Within PET-OMat-S (machine-learned potential), BaCd [No. 51] is found to have a shear modulus (Hill average) of 13.29 GPa, a Young's modulus (Hill average) of 32.52 GPa, a Poisson's ratio (Hill average) of 0.223, a longitudinal speed of sound in a polycrystal of 2.647 km/s, a transverse speed of sound in a polycrystal of 1.581 km/s and an elastic Debye temperature of 153.6 K.

hexagonal GaN was studied in DFT (r2SCAN), where its shear modulus (Hill average) equals 114.4 GPa, its Young's modulus (Hill average) equals 287.2 GPa, its elastic constant C11 equals 362.8 GPa, its elastic constant C12 equals 131.1 GPa, its elastic constant C13 equals 90.57 GPa and its elastic constant C33 equals 409.0 GPa. Experiment gives it a shear modulus of 121 GPa (hexagonal, Voigt average of measured single-crystal stiffnesses), a Young's modulus of 308 GPa (single crystal), a C11 of 377 GPa (wurtzite, single crystal, 300 K, ultrasound resonance), a C12 of 129.2 GPa (wurtzite, single crystal, 303 K, resonant ultrasound spectroscopy with laser-Doppler interferometry), a C13 of 106 GPa (single crystal, 300 K) and a C33 of 398 GPa (wurtzite, single crystal, bulk).

Sr$_{2}$PoS [No. 123] was studied in PET-MAD-S 1.6 (machine-learned potential), where its shear modulus (Hill average) equals 26.60 GPa, its Young's modulus (Hill average) equals 65.42 GPa, its energy of mixing from SrPo and SrS in the Fm-3m structure equals 145.2 meV/atom, its Poisson's ratio (Hill average) equals 0.230, its longitudinal speed of sound in a polycrystal equals 3.850 km/s and its transverse speed of sound in a polycrystal equals 2.280 km/s.

PtPd$_{4}$Se$_{8}$ [No. 166] was studied in MACE-MPA-0 (machine-learned potential), where its shear modulus (Hill average) equals 11.69 GPa, its Young's modulus (Hill average) equals 32.61 GPa, its elastic constant C11 equals 79.75 GPa, its elastic constant C12 equals 49.90 GPa, its elastic constant C13 equals 39.15 GPa and its elastic constant C33 equals 59.59 GPa.